Calculated properties

formula, space group, experiment, method, formation energy [eV per atom]
SrVSbO6, "P312, trigonal", -, DFT-r2SCAN, -2.37
ThSnSe, P4/nmm, -, DFT-PBEsol, -1.26
ScBeSi2, "I4/mmm, tetragonal", -, DFT-PBEsol, -0.43
PtTi3N2, "P63/mmc, hexagonal", -, DFT-r2SCAN, -1.58
FeHfTe, "F-43m, cubic", -, r2SCAN+rVV10, -0.37
Zr2SnB, "P63/mmc, hexagonal", -, r2SCAN+rVV10, -0.69
Mg2CdAs2, "P-3m1, trigonal", -, r2SCAN+rVV10, -0.51
CdSiSe2S, C2221, -, DFT-r2SCAN, -0.67
ThRu2Sn2, "I4/mmm, tetragonal", -, DFT-r2SCAN, -0.35
Mo2Re, "I4/mmm, tetragonal", -, DFT-r2SCAN, 0.04
γ-CuTi-type TiAg, -, "formation enthalpy = -3.199 kJ/mol, or -0.01658 eV/atom (powder, direct synthesis calorimetry)", DFT-r2SCAN, -0.05
Cs2GeSbAs, "Pbam, orthorhombic", -, r2SCAN+rVV10, -0.51